Calculated properties

formula  symmetry  system  method  remark  result  experiment
Al$_2$Ir  Pmmm, #47  on the lattice of Al2Cu  HSE06  doubtful  density of states N(E) averaged over approximately E$_F$ ± 0.2 eV 0.231 states/eV per atom  -
LaSc$_2$In$_3$  P4/mmm, #123  on the lattice of LaY2In3  r2SCAN  -  density of states N(E) averaged over approximately E$_F$ ± 0.2 eV 0.678 states/eV per atom  -
GaAl$_4$BAs$_6$  Cm, #8  -  r2SCAN  -  average distance from Al to its 4 nearest neighbors 2.440 angstrom  -
Pb$_4$SnSTe$_4$  R$\bar{3}$m, #166  -  HSE06  -  theoretical E$_{gap}$ 0.74 eV  -
WMnIrRh  I$\bar{4}$m2, #119  -  PBEsol  not the ground state  lowest optical phonon frequency at Γ (imaginary shown as negative) 145.7 1/cm  -
wurtzite MgSe  P6$_3$mc, #186  +1.5% uniaxial strain along [11-20]  r2SCAN  -  average transverse strain -0.526 %  -
Mg$_2$ZnCdSe$_4$  Cm, #8  +3% biaxial strain in the (010) plane, other dimensions held  HSE06  -  theoretical E$_{gap}$ 2.28 eV  -
Cu3Au-type NbIr$_3$  -  -  r²SCAN-L  -  atomic volume 15.1 Å³ per atom  volume 14.72 Å³/atom (diffraction)
TiTe3  Cmcm  -  r²SCAN+D3(BJ)  -  ΔH$_f$ -0.57 eV atom⁻¹  -
CaCu$_2$Zn$_2$B  P4/mmm, #123  -  LDA  -  density of states N(E) averaged over approximately E$_F$ ± 0.2 eV 0.266 states/eV per atom  -
InSn  P4/mmm, #123  -  SCAN  doubtful  avg. Fermi velocity v$_F$ 10.54 10⁵ m/s  -
Na$_2$HfF$_6$  P$\bar{6}$2m, #189  -  HSE03  -  theoretical minimum direct energy gap 9.605 eV  -
GaAl2BSb4  P3m1  -  PBEsol  -  atomic volume 26.1 Å³ per atom  -
SrCu$_3$O$_4$  Cmmm, #65  -0.5% uniaxial strain along [010]  r2SCAN  without LO-TO splitting  highest-frequency Γ mode without LO–TO splitting 608 1/cm  -
Ag$_2$HfZn$_3$  P4/mmm, #123  -  HSE06  -  density of states N(E) averaged over approximately E$_F$ ± 0.2 eV 0.331 states/eV per atom  -
γ-MoC  P-6m2  +1% biaxial strain in the (0001) plane  r2SCAN  -  lowest optical phonon frequency at Γ (imaginary shown as negative) 506.4 1/cm  -
SrRuRhAs2  I-4m2  -  PET-MAD-S 1.6 (machine-learned potential)  -  ΔH$_f$ -0.86 eV atom⁻¹  -
MgGeN$_2$  R3m, #160  +1% biaxial strain in the (10-10) plane  r2SCAN  -  E(ε) − E(0) 2.031 meV atom⁻¹; mean in-plane stress σ$_∥$ (positive = tensile) 2.863 GPa  -
NaLiSn$_2$Br$_6$  R3, #146  -  MS0  -  ΔH$_f$ -1.17 eV atom⁻¹  -
Ti2Ag2Cu2InAl  P-4m2  -  rVV10  -  atomic volume 16.4 Å³ per atom  -
MgHg$_2$Zn$_3$Te$_6$  P3m1, #156  -  BLYP+U  -  atomic volume 34.9 Å³ per atom  -
GaSb$_2$O$_4$Br  P4/mmm, #123  on the lattice of InSb2O4Br  PBEsol  -  median of the optical transition energies 5.236 eV  -
Mn$_2$CoGa  F$\bar{4}$3m, #216  +1.6% biaxial strain in the (111) plane  SevenNet-l3i5 (machine-learned potential)  without LO-TO splitting  highest-frequency Γ mode without LO–TO splitting 223 1/cm  -
Hf$_2$ScN  P6$_3$/mmc, #194  +2.4% uniaxial strain along [11-20]  r2SCAN  doubtful  shortest Sc–neighbor distance in the first coordination shell 3.224 angstrom  -